| Compound | Symmetry | Case | Method | Remark | Calculated electronic band gap [eV] | experimental value |
|---|---|---|---|---|---|---|
| Cd2 I1 P1 | - | 2D sheet, at the lattice parameters of Cd2AsI | HSE06 hybrid DFT | - | 1.32 | - |
| In5Ga3Te8 | P3m1 | - | HSE06@PBE | - | 0.72 | - |
| wurtzite GaAs | - | - | HSEsol | doubtful: the result may owe much to the strain of another method's geometry | 0.92 | GaAs (ZnS type, F-43m): band gap 1.35 eV (298 K) |
| 3C-SiC | F-43m, #216 | - | r2SCAN meta-GGA | - | 1.73 | band gap 2.3 eV (β (cubic, 3C)) |
| Ga2 Mn1 S4 | I-4, #82 | ferromagnetic (101) sheets with alternating magnetization | HSE06 hybrid DFT | - | 3.42 | Ga2 Mn1 S4 (I-4): band gap 3.47 eV (single crystal, in the basal plane, spectroscopic ellipsometry) |
| Al1 O7 Sc1 Si2 | C2, #5 | biaxially strained by +1.5% in the (100) plane, cell otherwise fixed | DFT (PBE) | - | 4.49 | - |
| VHfSSe3 | P3m1 | -2% uniaxial strain along [11-20] | PBE+D3(BJ) | - | 0.00 | - |
| beta-H2CdO2 | - | +1% (0001) biaxial strain | r2SCAN+D3(BJ) | - | 2.19 | H2CdO2 (P-3m1): band gap 4.45 eV (nanostructure, 40 nm, optical absorption) |